Task: estimate the EAM (force field) result for monoclinic W5Mo4 (C2/m) (remark: without LO-TO splitting).
Answer: highest Γ-point phonon frequency 262 cm^-1

Task: estimate the r²SCAN result for B2Al4AsSb5 (P3m1) (remark: without LO-TO splitting).
Answer: highest Γ-point phonon frequency 545 cm^-1

Q: What does HSE06 give for orthorhombic AgSn5 (Cmmm) (remark: doubtful: it relaxed to a cell whose proportions differ from the given one's by over 8%; without LO-TO splitting)?
A: The highest Γ-point phonon frequency is 106 cm^-1.

Q: What does r²SCAN give for cubic CaLaAuCu (F-43m) (remark: without LO-TO splitting)?
A: The highest Γ-point phonon frequency is 175 cm^-1.

Task: estimate the PBEsol result for trigonal RbNiPF6 (P3) (remark: without LO-TO splitting).
Answer: highest Γ-point phonon frequency 792 cm^-1

Q: What does PBEsol give for tetragonal ordered In0.2Al0.8Sb (I-4) (remark: without LO-TO splitting)?
A: The highest Γ-point phonon frequency is 308 cm^-1.

Q: What does r²SCAN give for orthorhombic Sc9Hf2Zr (Immm) (remark: without LO-TO splitting)?
A: The highest Γ-point phonon frequency is 209 cm^-1.

Q: What does PBEsol give for tetragonal WNi2Al3 (P4/mmm) (remark: without LO-TO splitting)?
A: The highest Γ-point phonon frequency is 349 cm^-1.

Task: estimate the HSE06+D3(BJ) result for MgPb2I6 (C2/m) (-3% uniaxial strain along [010]) (remark: without LO-TO splitting).
Answer: highest Γ-point phonon frequency 225 cm^-1

Task: estimate the SevenNet-0 (machine-learned potential) result for tetragonal ordered Sn0.3Si0.7 (I-4m2) (biaxially strained by -1% in the (001) plane) (remark: doubtful: it relaxed to a cell whose proportions differ from the given one's by over 8%; without LO-TO splitting).
Answer: highest Γ-point phonon frequency 432 cm^-1

Q: What does PET-OMat-S+D3(BJ) (machine-learned potential) give for rhombohedral Ag3WO3F3 (R3) (remark: without LO-TO splitting)?
A: The highest Γ-point phonon frequency is 823 cm^-1.

Task: estimate the PET-OMat-S (machine-learned potential) result for monoclinic Hg6S3SeTe2 (C2/m) (remark: without LO-TO splitting).
Answer: highest Γ-point phonon frequency 206 cm^-1

Q: What does r²SCAN give for rhombohedral Cd4SnSe3Te2 (R3m) (remark: without LO-TO splitting)?
A: The highest Γ-point phonon frequency is 159 cm^-1.

Q: What does r²SCAN give for monoclinic MgHg3SSe2Te (Cm) (biaxially strained by +1.2% in the (100) plane) (remark: without LO-TO splitting)?
A: The highest Γ-point phonon frequency is 317 cm^-1.

Q: What does EAM (force field) give for Ta2Co3Cu (R-3m) (remark: without LO-TO splitting)?
A: The highest Γ-point phonon frequency is 415 cm^-1.

Task: estimate the HSE06 result for InGa3AlN5 (R3m) (remark: without LO-TO splitting).
Answer: highest Γ-point phonon frequency 796 cm^-1

Task: estimate the SevenNet-l3i5 (machine-learned potential) result for tetragonal AgLaCoAl2 (P4/mmm) (remark: without LO-TO splitting).
Answer: highest Γ-point phonon frequency 502 cm^-1

As measured, SnO2 (rutile (cassiterite), P42/mnm) has a highest zone-centre phonon of 773 cm⁻¹ (Raman).
Q: What does MACE-MPA-0 (machine-learned potential) give for α-PbO2-type SnO2 (Pbcn) (remark: without LO-TO splitting)?
A: The highest Γ-point phonon frequency is 680 cm^-1.

Task: estimate the PBEsol result for cubic TiAg2Al (Fm-3m) (remark: without LO-TO splitting).
Answer: highest Γ-point phonon frequency 232 cm^-1

Task: estimate the SevenNet-l3i5 (machine-learned potential) result for tetragonal MgNiIn (I4mm) (remark: without LO-TO splitting).
Answer: highest Γ-point phonon frequency 286 cm^-1

Q: What does PET-OMAD-S+D3(BJ) (machine-learned potential) give for rhombohedral ordered MgS0.5Se0.5 (R-3m) (+1% (0001) biaxial strain, out-of-plane dimension fixed) (remark: without LO-TO splitting)?
A: The highest Γ-point phonon frequency is 342 cm^-1.

Q: What does HSE06 give for orthorhombic Ta3W6NbMo2 (Immm) (remark: without LO-TO splitting)?
A: The highest Γ-point phonon frequency is 265 cm^-1.

Task: estimate the r²SCAN result for tetragonal ordered Cd0.2Mg0.8O (I-4m2) ([001], [100] shear strain component = +4.5%) (remark: without LO-TO splitting).
Answer: highest Γ-point phonon frequency 658 cm^-1

Q: What does r2SCAN+rVV10 give for rhombohedral Ge3TeSe8 (R-3m) (remark: without LO-TO splitting)?
A: The highest Γ-point phonon frequency is 280 cm^-1.